beta-BiI, +2.4% (100) biaxial strain / PBE+D3(BJ) / calculated Eg 0.33 eV [lab value: BiI (C2/m): band gap 0.14 eV (ARPES on cleaved)]
W3VGeSi7 (Imm2, #44) / r²SCAN / calculated Eg 0.00 eV
HfGeSi4N8 (Pm, #6) / GFN1-xTB (tight binding) / calculated direct band gap 2.139 eV
Al3AsSb2 (P3m1, #156), -1% (10-10) biaxial strain / revTPSS / atomic volume 26.9 Å³/atom
InGaSe3 (Cm) / PET-MAD-S 1.6 (machine-learned potential) (remark: doubtful: it relaxed to a cell whose proportions differ from the given one's by over 8%) / polycrystalline shear modulus in the Voigt-Reuss-Hill approximation 15.69 GPa / Young's modulus E in the Hill approximation 40.57 GPa / ν (Hill average) 0.293 / aggregate compressional wave velocity VP 3.128 km/s / shear sound speed (polycrystalline) 1.692 km/s / Debye characteristic temperature from elastic data 190.9 K
PtNi3Si4 (Pm) / PBEsol / atomic volume 12.6 Å³/atom
rock-salt EuS, +0.8% uniaxial deformation along [111] / PBEsol / magnetic moment per atom 3.48 μB/atom [lab value: unstrained EuS (NaCl type, Fm-3m): saturation moment per atom 3.44 μB (0 K)]
neodymium cobalt boride NdCoB2 (Pmn21, #31) / PBE / crystallographic density Dx 7.348 g/cm3 / mean nearest-neighbor separation 2.052 Å / cell parameter a 3.083 Å / b 5.331 Å / c 6.181 Å / avg. NN distance at the Nd site (7 neighbors) 2.894 Å